{"formula": "Sc2InS", "sg": "No. 166", "xc": "PET-MAD-S 1.6 (machine-learned potential)", "isotropic shear modulus μ (Hill approximation) [GPa]": 46.56, "Young's modulus E in the Hill approximation [GPa]": 115.3, "stiffness matrix element C11 [GPa]": 127.7, "stiffness matrix element C12 [GPa]": 30.98, "stiffness matrix element C13 [GPa]": 53.20, "stiffness matrix element C33 [GPa]": 132.5}
{"formula": "HgGaSbS", "sg": "No. 160", "xc": "GGA-PBEsol", "isotropic shear modulus μ (Hill approximation) [GPa]": 24.02, "Young's modulus E in the Hill approximation [GPa]": 62.57, "stiffness matrix element C11 [GPa]": 87.14, "stiffness matrix element C12 [GPa]": 33.87, "stiffness matrix element C13 [GPa]": 32.18, "stiffness matrix element C33 [GPa]": 106.0}
{"formula": "Ca3NiN2O", "sg": "No. 123", "xc": "SevenNet-l3i5 (machine-learned potential)", "remark": "not the ground state", "isotropic shear modulus μ (Hill approximation) [GPa]": 44.39, "Young's modulus E in the Hill approximation [GPa]": 112.7, "stiffness matrix element C11 [GPa]": 139.9, "stiffness matrix element C12 [GPa]": 49.66, "stiffness matrix element C13 [GPa]": 43.75, "stiffness matrix element C33 [GPa]": 181.1}
{"formula": "TiNi7", "sg": "No. 187", "case": "with the lattice vectors of VNi7", "xc": "GGA-PBEsol", "isotropic shear modulus μ (Hill approximation) [GPa]": 89.85, "Young's modulus E in the Hill approximation [GPa]": 240.6, "stiffness matrix element C11 [GPa]": 376.5, "stiffness matrix element C12 [GPa]": 198.8, "stiffness matrix element C13 [GPa]": 164.3, "stiffness matrix element C33 [GPa]": 434.0}
{"formula": "LaPtGe2Si", "sg": "No. 107", "xc": "PET-OMat-S (machine-learned potential)", "isotropic shear modulus μ (Hill approximation) [GPa]": 44.57, "Young's modulus E in the Hill approximation [GPa]": 116.9, "stiffness matrix element C11 [GPa]": 158.3, "stiffness matrix element C12 [GPa]": 73.01, "stiffness matrix element C13 [GPa]": 78.86, "stiffness matrix element C33 [GPa]": 151.3}
{"formula": "CoIrAl", "sg": "No. 216", "xc": "PET-OMat-S (machine-learned potential)", "isotropic shear modulus μ (Hill approximation) [GPa]": 28.79, "Young's modulus E in the Hill approximation [GPa]": 81.21, "stiffness matrix element C11 [GPa]": 181.0, "stiffness matrix element C12 [GPa]": 136.5, "stiffness matrix element C44 [GPa]": 34.17, "νH": 0.411}
{"formula": "Zr2CdAl", "sg": "P4/mmm", "xc": "SevenNet-l3i5 (machine-learned potential)", "isotropic shear modulus μ (Hill approximation) [GPa]": 31.58, "Young's modulus E in the Hill approximation [GPa]": 84.90, "stiffness matrix element C11 [GPa]": 136.2, "stiffness matrix element C12 [GPa]": 70.97, "stiffness matrix element C13 [GPa]": 77.82, "stiffness matrix element C33 [GPa]": 99.91}
{"formula": "Hg2Be4Se3Te3", "sg": "P3m1", "xc": "SG4", "isotropic shear modulus μ (Hill approximation) [GPa]": 25.38, "Young's modulus E in the Hill approximation [GPa]": 66.31, "stiffness matrix element C11 [GPa]": 86.72, "stiffness matrix element C12 [GPa]": 35.61, "stiffness matrix element C13 [GPa]": 37.69, "stiffness matrix element C33 [GPa]": 126.8}
{"formula": "CaTlO3", "sg": "No. 221", "xc": "MACE-MPA-0 (machine-learned potential)", "isotropic shear modulus μ (Hill approximation) [GPa]": 27.39, "Young's modulus E in the Hill approximation [GPa]": 75.06, "stiffness matrix element C11 [GPa]": 170.3, "stiffness matrix element C12 [GPa]": 59.16, "stiffness matrix element C44 [GPa]": 16.34, "νH": 0.370}
{"formula": "H2Zn2O3", "sg": "P-3m1", "xc": "rev-vdW-DF2", "isotropic shear modulus μ (Hill approximation) [GPa]": 29.42, "Young's modulus E in the Hill approximation [GPa]": 77.13, "stiffness matrix element C11 [GPa]": 168.2, "stiffness matrix element C12 [GPa]": 80.30, "stiffness matrix element C13 [GPa]": 21.71}
{"formula": "In2BiP", "sg": "No. 115", "xc": "SevenNet-0+D3(BJ) (machine-learned potential)", "remark": "doubtful: it relaxed to a cell whose proportions differ from the given one's by over 8%", "isotropic shear modulus μ (Hill approximation) [GPa]": 7.70, "Young's modulus E in the Hill approximation [GPa]": 21.74, "stiffness matrix element C11 [GPa]": 51.04, "stiffness matrix element C12 [GPa]": 31.69, "stiffness matrix element C13 [GPa]": 36.87, "stiffness matrix element C33 [GPa]": 57.15}
{"formula": "MnGa2Al6", "sg": "No. 190", "xc": "PET-OMat-S (machine-learned potential)", "remark": "doubtful: it relaxed to a cell whose proportions differ from the given one's by over 8%", "isotropic shear modulus μ (Hill approximation) [GPa]": 19.84, "Young's modulus E in the Hill approximation [GPa]": 54.40, "max. Γ phonon freq. (computed cell) [1/cm]": 318.0, "energy relative to the P-62m ordering with 0% unlike pairs [meV per atom]": 81.94, "νH": 0.371, "polycrystalline longitudinal sound velocity [km s⁻¹]": 4.814}
{"formula": "La2PdHgSb2O2", "sg": "No. 115", "xc": "MACE-MPA-0 (machine-learned potential)", "isotropic shear modulus μ (Hill approximation) [GPa]": 28.66, "Young's modulus E in the Hill approximation [GPa]": 76.17, "stiffness matrix element C11 [GPa]": 112.8, "stiffness matrix element C12 [GPa]": 63.35, "stiffness matrix element C13 [GPa]": 55.56, "stiffness matrix element C33 [GPa]": 96.95}
{"formula": "SrCaZr3O8", "sg": "No. 8", "xc": "GGA-PBEsol", "isotropic shear modulus μ (Hill approximation) [GPa]": 49.18, "Young's modulus E in the Hill approximation [GPa]": 129.3, "νH": 0.314, "polycrystalline longitudinal sound velocity [km s⁻¹]": 6.260, "polycrystalline transverse sound velocity [km s⁻¹]": 3.257}
{"formula": "CdZnSeTe", "sg": "Pmm2", "xc": "PBEsol+D3(BJ)+U", "isotropic shear modulus μ (Hill approximation) [GPa]": 18.90, "Young's modulus E in the Hill approximation [GPa]": 50.99, "νH": 0.349, "polycrystalline longitudinal sound velocity [km s⁻¹]": 3.688, "polycrystalline transverse sound velocity [km s⁻¹]": 1.776}
{"formula": "Mn3Co4Ge", "sg": "No. 63", "xc": "PET-OMat-S (machine-learned potential)", "isotropic shear modulus μ (Hill approximation) [GPa]": 96.73, "Young's modulus E in the Hill approximation [GPa]": 252.4, "max. Γ phonon freq. (computed cell) [1/cm]": 301.0, "total energy with respect to the I4/mmm-ordered phase [meV per atom]": 4.491, "νH": 0.305, "polycrystalline longitudinal sound velocity [km s⁻¹]": 6.374}
{"formula": "MnFeCoNi", "sg": "No. 119", "xc": "SevenNet-l3i5 (machine-learned potential)", "isotropic shear modulus μ (Hill approximation) [GPa]": 78.24, "Young's modulus E in the Hill approximation [GPa]": 207.9, "stiffness matrix element C11 [GPa]": 273.5, "stiffness matrix element C12 [GPa]": 186.6, "stiffness matrix element C13 [GPa]": 177.3, "stiffness matrix element C33 [GPa]": 215.4, "expt.": "MnFeCoNi (Fm-3m): shear modulus = 77 GPa (polycrystal)"}
{"formula": "orthorhombic MgSiO3 perovskite", "xc": "rigid-ion Morse (force field)", "isotropic shear modulus μ (Hill approximation) [GPa]": 121.7, "Young's modulus E in the Hill approximation [GPa]": 312.4, "νH": 0.284, "polycrystalline longitudinal sound velocity [km s⁻¹]": 10.25, "polycrystalline transverse sound velocity [km s⁻¹]": 5.629, "θD from elastic constants [K]": 908.9, "expt.": "shear modulus = 184.2 GPa (perovskite, 298 K, Voigt-Reuss-Hill average), Poisson's ratio = 0.224 (300 K, isotropic average from Brillouin data of Yeganeh-Haeri), longitudinal speed of sound = 10.94 km/s (bridgmanite), transverse speed of sound = 6.49 km/s (perovskite, 298 K, ultrasonic), Debye temperature = 1094 K (perovskite, 298 K, from elastic constants, from room-temperature elastic moduli); MgSiO3 (phase not stated): Young's modulus = 90 GPa (ceramic)"}
{"formula": "Ti2NbPt", "sg": "Ama2", "xc": "MACE-MPA-0 (machine-learned potential)", "isotropic shear modulus μ (Hill approximation) [GPa]": 70.42, "Young's modulus E in the Hill approximation [GPa]": 188.6, "νH": 0.339, "polycrystalline longitudinal sound velocity [km s⁻¹]": 5.468, "polycrystalline transverse sound velocity [km s⁻¹]": 2.700, "θD from elastic constants [K]": 354.5}
{"formula": "W5V3", "sg": "Cmmm", "xc": "MACE-MPA-0 (machine-learned potential)", "isotropic shear modulus μ (Hill approximation) [GPa]": 95.96, "Young's modulus E in the Hill approximation [GPa]": 261.3, "νH": 0.361, "polycrystalline longitudinal sound velocity [km s⁻¹]": 5.483, "polycrystalline transverse sound velocity [km s⁻¹]": 2.555, "θD from elastic constants [K]": 346.3}
{"formula": "Ba7Sb3N2", "sg": "No. 139", "xc": "PET-MAD-S 1.6 (machine-learned potential)", "isotropic shear modulus μ (Hill approximation) [GPa]": 18.54, "Young's modulus E in the Hill approximation [GPa]": 47.70, "stiffness matrix element C11 [GPa]": 59.64, "stiffness matrix element C12 [GPa]": 25.34, "stiffness matrix element C13 [GPa]": 25.98, "stiffness matrix element C33 [GPa]": 61.07}
{"formula": "CaLaGdCu6", "sg": "P6/mmm", "xc": "PET-OMat-S (machine-learned potential)", "isotropic shear modulus μ (Hill approximation) [GPa]": 17.52, "Young's modulus E in the Hill approximation [GPa]": 47.96, "max. Γ phonon freq. (computed cell) [1/cm]": 217.3, "total energy with respect to the P-6m2-ordered phase [meV per atom]": 0.633, "νH": 0.368, "polycrystalline longitudinal sound velocity [km s⁻¹]": 3.548}
{"formula": "ScPt2Cd", "sg": "P4/mmm", "case": "on the lattice of ScPt2Zn", "xc": "MACE-MPA-0 (machine-learned potential)", "isotropic shear modulus μ (Hill approximation) [GPa]": 57.75, "Young's modulus E in the Hill approximation [GPa]": 159.9, "stiffness matrix element C11 [GPa]": 258.2, "stiffness matrix element C12 [GPa]": 241.4, "stiffness matrix element C13 [GPa]": 180.7, "stiffness matrix element C33 [GPa]": 362.3}
{"formula": "La5Cu4Al", "sg": "No. 123", "xc": "GGA-PBEsol", "isotropic shear modulus μ (Hill approximation) [GPa]": 21.00, "Young's modulus E in the Hill approximation [GPa]": 56.25, "stiffness matrix element C11 [GPa]": 80.49, "stiffness matrix element C12 [GPa]": 46.15, "stiffness matrix element C13 [GPa]": 49.19, "stiffness matrix element C33 [GPa]": 74.23}